Simulation summary

Cd3Zn2S4Te (space group Imm2) by HSE06 -> atomic volume 24.7 Å³/atom
Zr2N (space group R-3m) by PET-OMAD-S (machine-learned potential) -> atomic volume 15.9 Å³/atom
HfTi3N4 (space group Pmmm) by PBEsol -> atomic volume 9.9 Å³/atom
HfTi4Mn (space group C2/m), -3.6% biaxial strain in the (001) plane by r2SCAN -> atomic volume 15.9 Å³/atom
LaIrZn (space group P-6m2) by optB88-vdW -> atomic volume 22.5 Å³/atom
CoBiS (space group Pmn21) by TM -> atomic volume 17.8 Å³/atom
cubic CdS (space group F-43m) by PET-OMat-S (machine-learned potential) -> atomic volume 26.1 Å³/atom; vs expt.: volume = 24.81 Å³/atom (diffraction)
AgIr2Cu (space group P4/mmm) by r2SCAN -> atomic volume 14.4 Å³/atom
CaNi3ZnAl (space group P2/m), uniaxial [100] strain of -1% by HSE06 -> atomic volume 14.9 Å³/atom
IrCuAl6 (space group P4/mmm) by PBEsol -> atomic volume 14.4 Å³/atom
CsCuC2 (space group P4/mmm) by LDA -> atomic volume 25.7 Å³/atom
WSnSe3Te (space group P3m1) by rVV10 -> atomic volume 25.1 Å³/atom